hexagonal Au6Ba2Ge3 in No. 189, (10-10) surface, 20.5 Å film by SG4 -> calculated electronic band gap 0.00 eV
Rb2TcBr2I4 in C2/m by DFT-PBEsol -> calculated electronic band gap 0.00 eV
tetragonal CrZn3Zr4 in No. 123, (110) surface, 4.6 Å film by PBEsol+DMFT -> calculated electronic band gap 0.00 eV
monoclinic PtS6SnZr in No. 8, two-dimensional crystal, 1 layer by DFT-HSE06 -> calculated electronic band gap 2.14 eV
Y2PtTe in R-3m by r2SCAN+SOC -> calculated electronic band gap 0.00 eV
orthorhombic CsCuSe in No. 63, (100) surface, 5.4 Å film by DFT-HSE06 -> calculated electronic band gap 2.21 eV
monoclinic Au3Bi2In2 in No. 12 by HSE12s -> calculated electronic band gap 0.00 eV
tetragonal MgNiSc in No. 123, (110) surface, 4.5 Å film by DFT-HSE06 -> calculated electronic band gap 0.00 eV
WNi2Cu in P4/mmm, (110) surface, 7.5 Å film by DFT-HSE06 -> calculated electronic band gap 0.00 eV
Pb5Se4Te in I4/mmm by HISS -> calculated electronic band gap 0.73 eV
MgIn4Ga4 in I4/mmm, (001) surface, 4.7 Å film by DFT-HSE06 (remark: doubtful) -> calculated electronic band gap 0.35 eV
orthorhombic Ga8S8SeTe3 in No. 25 by CAM-B3LYP -> calculated electronic band gap 5.81 eV
InAlS2 in C2/m by DFT-r2SCAN -> calculated electronic band gap 0.00 eV
GeSbV, thin (100)-oriented layer, about 7 Å thick (on the ordered crystal's own axes), with Ta for the outermost V by DFT (LDA) -> calculated electronic band gap 0.00 eV
cubic GaPdY2 in No. 225 by DFT-HSE06 -> calculated electronic band gap 0.00 eV
cubic AlCu2Pd in No. 216 by DFT (LDA) -> calculated electronic band gap 0.00 eV
La4Pd2Sn5 in C2/m, (110) surface, 12.9 Å film by DFT-PBEsol -> calculated electronic band gap 0.00 eV
monoclinic Al4InN2P3 in No. 8 by DFT-PBEsol -> calculated electronic band gap 0.00 eV
rhombohedral Te2Ti in No. 166, two-dimensional crystal, 2 layers by DFT-r2SCAN -> calculated electronic band gap 0.00 eV [experiment: bulk Te2Ti (P-3m1): band gap 0 eV (metallic, no gap)]
hexagonal LaO3Sc in No. 187, (11-20) surface, 17.8 Å film by DFT-HSE06 -> calculated electronic band gap 1.92 eV [experiment: bulk LaO3Sc (Pnma): band gap 6.0 eV (onset of optical conductivity)]
tetragonal Ag2KO4V in No. 121 by PBEsol+U -> calculated electronic band gap 1.21 eV
monoclinic CdCl2OPb in No. 14 by DFT-HSE06 -> calculated electronic band gap 4.45 eV
tetragonal BC2LaY in No. 107, (100) surface, 9.4 Å film by DFT-r2SCAN -> calculated electronic band gap 0.00 eV
hexagonal Co6Ge6Sc in No. 191, (10-11) surface, 11.3 Å film by HISS -> calculated electronic band gap 0.00 eV